{"formula": "monoclinic VNbO5", "sg": "Pm", "case": "-0.8% biaxial strain in the (001) plane", "xc": "PBEsol", "conduction-band effective mass [m₀]": 0.98}
{"formula": "trigonal Mn2PBr", "sg": "P3m1", "xc": "PBE", "remark": "not the ground state", "computed energy gap [eV]": 0.00}
{"formula": "orthorhombic Ba2SrZr3O9", "sg": "Cmmm", "xc": "PBEsol", "computed energy gap [eV]": 3.19}
{"formula": "monoclinic Ta5NbC2N4", "sg": "Cm", "case": "+3% uniaxial strain along [001]", "xc": "PET-OMat-S (machine-learned potential)", "volume [Å3/atom]": 11.9}
{"formula": "tetragonal Pb2ZrSnO6", "sg": "P4mm", "xc": "LDA", "conduction-band effective mass [m₀]": 0.34}
{"formula": "Au", "sg": "Fm-3m", "xc": "PBE", "D(E) averaged from about 0.2 eV below to about 0.2 eV above EF [states/eV per atom]": 0.294, "⟨vF⟩ [10⁵ m/s]": 13.13, "Voigt–Reuss–Hill shear modulus [GPa]": 20.52, "aggregate Young's modulus Y (VRH) [GPa]": 58.82, "stiffness matrix element C11 [GPa]": 161.6, "stiffness matrix element C12 [GPa]": 138.3, "measured": "shear modulus = 28 GPa (fcc, polycrystal), Young's modulus = 78 GPa (293 K), C11 = 186 GPa (fcc, single crystal, 298 K), C12 = 157 GPa (single crystal, 298 K, adiabatic)"}
{"formula": "monoclinic Sc4YAlN6", "sg": "C2/m", "xc": "SevenNet-l3i5 (machine-learned potential)", "B0 [GPa]": 190}
{"formula": "InFe2GaO6", "sg": "P-3m1", "case": "+1.5% biaxial strain in the (10-10) plane", "xc": "MACE-MPA-0 (machine-learned potential)", "volume [Å3/atom]": 11.9}
{"formula": "hexagonal Laves phase TiFe2", "case": "+1% uniaxial strain along [11-20]", "xc": "MACE-MPA-0 (machine-learned potential)", "strain-induced change in total energy [meV per atom]": 0.718, "uniaxial stress (tension positive) [GPa]": 1.792}
{"formula": "Rb4Co3ZnF12", "sg": "Cmmm", "xc": "PBE+U", "maximum spin magnetic moment on a single atom [Bohr magnetons]": 2.790}
{"formula": "monoclinic TaVO5", "sg": "Pm", "case": "at 15 GPa", "xc": "r2SCAN", "directionally averaged hole effective mass (harmonic mean) [m₀]": 1.775}
{"formula": "hexagonal zirconium nitride", "sg": "P6_3/mmc", "case": "-0.8% biaxial strain in the (0001) plane", "xc": "PET-OMAD-S (machine-learned potential)", "remark": "without LO-TO splitting", "maximum zone-center phonon frequency (no LO-TO splitting) [cm⁻¹]": 631}
{"formula": "CoAgAl5", "sg": "Cm", "xc": "PBEsol", "E_f [eV per atom]": -0.13}
{"formula": "SrTiNi2As2", "sg": "R3m", "xc": "PET-OMat-S (machine-learned potential)", "stiffness matrix element C44 [GPa]": 34.34, "Voigt-Reuss-Hill Poisson ratio ν_VRH": 0.283, "vL (polycrystal) [km s⁻¹]": 4.816, "S-wave velocity of the polycrystalline material [km s⁻¹]": 2.648, "θD from elastic constants [K]": 330.6}
{"formula": "orthorhombic InAlPSb", "sg": "Pmm2", "case": "+4.5% shear strain between [010] and [100]", "xc": "MACE-MPA-0 (machine-learned potential)", "wavenumber of the lowest-lying optical phonon at the Brillouin zone centre (negative if imaginary) [cm⁻¹]": 66.02}
{"formula": "tetragonal LaB5C", "sg": "P4mm", "xc": "MACE-MPA-0 (machine-learned potential)", "volume [Å3/atom]": 9.9}
{"formula": "RhNiCu", "sg": "I4mm", "xc": "PBE", "volume [Å3/atom]": 12.6}
{"formula": "Ru2GeSi", "sg": "P4/mmm", "case": "-2% biaxial strain in the (110) plane", "xc": "revTPSS", "computed energy gap [eV]": 0.00, "measured": "unstrained RuSi0.5Ge0.5 (alloy, P213): band gap = 0.2 eV (electrical transport)"}
{"formula": "tetragonal NbW2Ge3Si3", "sg": "I4mm", "case": "-1% biaxial strain in the (100) plane", "xc": "r2SCAN", "D(E) averaged from about 0.2 eV below to about 0.2 eV above EF [states/eV per atom]": 0.231, "average in-plane stress (σxx + σyy)/2 (tensile > 0) [GPa]": -3.768}
{"formula": "rhombohedral MnCu", "sg": "R-3m", "xc": "r2SCAN", "remark": "doubtful: it includes the strain energy of another functional's geometry", "E_f [eV per atom]": 0.54}
{"formula": "monoclinic tungsten disulfide", "sg": "P2_1/c", "case": "-3% uniaxial strain along [001]", "xc": "AM05", "volume [Å3/atom]": 16.3, "measured": "unstrained WS2 (R3m): volume = 17.74 Å³/atom (diffraction)"}
{"formula": "cubic Ni7Pd", "sg": "Fm-3m", "xc": "MACE-MPA-0 (machine-learned potential)", "Voigt–Reuss–Hill shear modulus [GPa]": 91.97, "aggregate Young's modulus Y (VRH) [GPa]": 240.3, "stiffness matrix element C11 [GPa]": 280.6, "stiffness matrix element C12 [GPa]": 169.7, "stiffness matrix element C44 [GPa]": 129.1, "Voigt-Reuss-Hill Poisson ratio ν_VRH": 0.306}
{"formula": "orthorhombic Zr2CrSi6", "sg": "C222", "case": "-3.6% biaxial strain in the (100) plane, other dimensions held", "xc": "PBE", "avg. NN distance rNN [angstrom]": 2.482, "shortest bond length from Zr to its first coordination sphere [angstrom]": 2.571, "maximum first-shell Zr–neighbour separation r_max [angstrom]": 3.220}
{"formula": "orthorhombic ZrTiH2", "sg": "Pmmm", "case": "+1% uniaxial strain along [010]", "xc": "AM05", "D(E) averaged from about 0.2 eV below to about 0.2 eV above EF [states/eV per atom]": 0.574, "⟨vF⟩ [10⁵ m/s]": 2.897, "strain-induced change in total energy [meV per atom]": 0.575, "uniaxial stress (tension positive) [GPa]": 1.289}
{"formula": "tetragonal HfZrCrN3", "sg": "I4mm", "xc": "PBE", "D(E) averaged from about 0.2 eV below to about 0.2 eV above EF [states/eV per atom]": 0.342, "spin polarization near EF [%]": 5.59, "maximum spin magnetic moment on a single atom [Bohr magnetons]": 2.311}
{"formula": "rhombohedral CdCrSe2", "sg": "R3m", "xc": "PET-OMat-S (machine-learned potential)", "E_f [eV per atom]": -0.36}
{"formula": "monoclinic Co2GeSi", "sg": "P2_1", "case": "-1.5% uniaxial strain along [100]", "xc": "r2SCAN", "cell parameter a [angstrom]": 4.410, "unit-cell edge length b [angstrom]": 4.498, "c-axis lattice parameter [angstrom]": 4.512, "density ρ [g/cc]": 8.112, "avg. NN distance rNN [angstrom]": 2.311, "shortest bond length from Ge to its first coordination sphere [angstrom]": 2.323}
{"formula": "hexagonal TiWAlC", "sg": "P-6m2", "case": "P-6m2 order with 0% unlike pairs", "xc": "PBE", "remark": "doubtful: it includes the strain energy of another functional's geometry", "ΔE vs. P-3m1 order [meV per atom]": 17.57}
{"formula": "triclinic CuMnO2", "sg": "P-1", "case": "at 1.5 GPa", "xc": "r2SCANh", "maximum spin magnetic moment on a single atom [Bohr magnetons]": 3.751, "measured": "CuMnO2 (triclinic low-temperature crednerite (C-1 setting), P-1) at ambient pressure: ordered moment = 3.03 μB (for Mn, 4 K, neutron powder diffraction)"}
{"formula": "half-Heusler LuNiBi", "xc": "r2SCAN", "Voigt-Reuss-Hill Poisson ratio ν_VRH": 0.241, "vL (polycrystal) [km s⁻¹]": 3.887, "S-wave velocity of the polycrystalline material [km s⁻¹]": 2.270, "θD from elastic constants [K]": 269.6}
{"formula": "Ga5AlN6", "sg": "Cm", "xc": "PBE", "shortest bond length from Ga to its first coordination sphere [angstrom]": 1.957, "maximum first-shell Ga–neighbour separation r_max [angstrom]": 1.990}
{"formula": "Sr2YTaO6", "sg": "Amm2", "case": "on the lattice of Sr2ScTaO6", "xc": "PBE", "remark": "doubtful", "directionally averaged hole effective mass (harmonic mean) [m₀]": 0.718}